First-principles data

compound; space group; case; experiment; theory; remark; result
ordered Ga0.5Al0.5Sb; R3m, No. 160; -; -; DFT-LDA; -; calculated electronic band gap 0.32 eV
MoSiC2; P-4m2, No. 115; -; -; SevenNet-0 (machine-learned potential); -; average volume per atom 11.6 Å³/atom
cassiterite (SnO2); -; external pressure of 6 GPa; -; GGA-PBE; -; orientationally averaged effective hole mass (harmonic average) 1.389 m0
γ-TiAl; -; external pressure of 15 GPa; -; MACE-MPA-0 (machine-learned potential); without LO-TO splitting; top zone-centre optical mode 348 cm-1
3C-SiC; F-43m; at 3 GPa; SiC (3C, F-43m) at ambient pressure: hole mass 0.45 m_e; GGA-PBE; -; orientationally averaged effective hole mass (harmonic average) 0.496 m0
L10 PdZn; -; -; -; DFT-LDA; -; compression modulus 191 GPa
VN; P-62m, No. 189; -; VN (Fm-3m): resistivity 85 μΩ cm (295 K, handbook value), electron–phonon coupling constant 0.54 (by McMillan's formula, Coulomb parameter 0.11); GGA-PBEsol; -; "phonon-limited basal-plane resistivity at room temperature 16.60 μΩ·cm; c-axis ρe-ph at room temperature 25.30 μΩ·cm; electron-phonon coupling strength λ 0.201; conduction-electron mean free path at room temperature 11.65 nm"
Cs2ClF; P4/mmm, No. 123; -; -; DFT-LDA; -; average volume per atom 33.2 Å³/atom
cubic Li2S; -; applied [110]–[001] shear of +4.5%; unstrained Li2S (Fm-3m): highest zone-centre phonon 373 cm⁻¹ (powder, Raman spectroscopy); revPBE; without LO-TO splitting; top zone-centre optical mode 388 cm-1
WC-type NbN; P-6m2, No. 187; +2% equibiaxial strain in (11-20); -; LDA (VWN); -; near-Fermi-level density of states (DOS, window half-width ≈ 0.2 eV) 0.107 states/eV per atom
Mg2SiO4; Fd-3m, No. 227; external pressure of 5 GPa; "Mg2SiO4 (γ (ringwoodite), Fd-3m) at ambient pressure: density 3.563 g/cm³ (298 K); Mg2SiO4 (γ, spinel type (ringwoodite), Fd-3m) at ambient pressure: a = 8.065 Å (single crystal)"; GGA-PBEsol; -; "cell length a 8.008 Å; ρ 3.639 g/cm3; mean NN distance 1.772 Å; distance from oxygen to the closest atom in its first coordination shell 1.664 Å; distance from O to its farthest first-shell neighbor 1.664 Å; relative volume change -2.530 %"
RbBiS2; R-3m; -; -; GGA-PBEsol; without LO-TO splitting; top zone-centre optical mode 250 cm-1
ordered RbI0.25Br0.75; Pm-3m, No. 221; -; -; GGA-PBEsol; -; "orientationally averaged effective hole mass (harmonic average) 1.183 m0; modulus of rigidity (Hill average) 6.40 GPa; Young's modulus (Voigt–Reuss–Hill average) 16.48 GPa; highest Γ-point phonon frequency of the simulation cell 106.2 cm-1; formation energy referenced to the Fm-3m phases of RbI and RbBr 13.38 meV atom⁻¹; Poisson's ratio from the Hill-averaged bulk and shear moduli 0.287"
ordered Sc0.5Al0.5N; P3m1, No. 156; -1.2% equibiaxial strain in (0001); -; GGA-PBEsol; -; "total energy per atom referenced to zero strain 2.356 meV atom⁻¹; ⟨σ∥⟩ (tension positive) -2.638 GPa"
cubic SrF2; Fm-3m, No. 225; -; volume 16.26 Å³/atom (diffraction); GGA-PBE; -; average volume per atom 16.7 Å³/atom
KLiTe; P4/nmm, No. 129; external pressure of 1 GPa; -; DFT-LDA; -; calculated electronic band gap 2.54 eV
beta-Sn; -; external pressure of 4.5 GPa; -; r²SCAN; -; "near-Fermi-level density of states (DOS, window half-width ≈ 0.2 eV) 0.411 states/eV per atom; mean Fermi velocity ⟨vF⟩ 13.87 10⁵ m/s"
AlBNAs; R3m, No. 160; external pressure of 2 GPa; -; GGA-PBEsol; without LO-TO splitting; top zone-centre optical mode 881 cm-1
LiNbO2; P63/mmc; +1.5% biaxial strain in the (0001) plane; -; HSE06@PBE; -; calculated electronic band gap 2.33 eV
CaCu2; I4/mmm, No. 139; -; -; GGA-PBEsol; -; "elastic constant C13 38.98 GPa; elastic constant C33 108.8 GPa; elastic constant C44 29.35 GPa; Poisson's ratio from the Hill-averaged bulk and shear moduli 0.310"
orthorhombic OsB2; Pmmn; -; -; GGA-PBEsol; -; distance from Os to its farthest first-shell neighbor 2.284 Å
ordered Rb0.75K0.25Cl; Pm-3m, No. 221; -; Rb0.75K0.25Cl (alloy, rock salt, Fm-3m): transverse speed of sound 1.733 km/s (300 K, Hill average from single-crystal stiffnesses, resonance); PET-OMAD-S (machine-learned potential); -; "polycrystalline transverse sound velocity 1.806 km s⁻¹; Debye temperature ΘD from the average sound velocity 184.8 K"
hexagonal close-packed Zn; -; +2.4% biaxial strain parallel to (0001), zero out-of-plane strain; unstrained Zn (P63/mmc): resistivity 5.9 μΩ cm (298 K); r²SCAN; -; intrinsic resistivity at 300 K 8.3 μΩ·cm
HfSiC2; R3m, No. 160; -; -; GGA-PBEsol; -; average volume per atom 13.0 Å³/atom
Ga2AlP2Sb; I-4m2, No. 119; -; -; GGA-PBEsol; -; "elastic constant C13 52.60 GPa; elastic constant C33 107.2 GPa; elastic constant C44 50.18 GPa; Poisson's ratio from the Hill-averaged bulk and shear moduli 0.261; empirically predicted hardness HV 6.189 GPa; longitudinal wave velocity of the polycrystalline aggregate 5.460 km s⁻¹"
Sc2Al5Rh; I4/mmm, No. 139; -; -; GGA-PBEsol; -; "ρ 4.174 g/cm3; mean NN distance 2.831 Å; cell length a 5.661 Å; length of lattice vector c 8.137 Å; average distance from Rh to its 12 nearest neighbors 2.846 Å; average distance from Al to its 12 nearest neighbors 2.846 Å"
ordered Hg0.5Zn0.5S; P3m1, No. 156; -; -; GGA-PBEsol; -; heat of formation -0.46 eV atom⁻¹
Ru3Rh; Pm-3m, No. 221; -; -; SCAN; doubtful; mixing energy relative to Rh and Ru in the Fm-3m structure -5.544 meV atom⁻¹
B2NP; P-4m2, No. 115; -; -; GGA-PBEsol; -; heat of formation -0.38 eV atom⁻¹
TiTaW2; Cmm2, No. 35; -; -; PBEsol+SOC; -; "near-Fermi-level density of states (DOS, window half-width ≈ 0.2 eV) 1.099 states/eV per atom; mean Fermi velocity ⟨vF⟩ 3.571 10⁵ m/s"
antifluorite Rb2S; Fm-3m; +1.5% uniaxial strain along [001]; -; GGA-PBEsol; -; compression modulus 18 GPa
B2 MgAg; Pm-3m, No. 221; +3% equibiaxial strain in (001); -; EAM (force field); without LO-TO splitting; top zone-centre optical mode 241 cm-1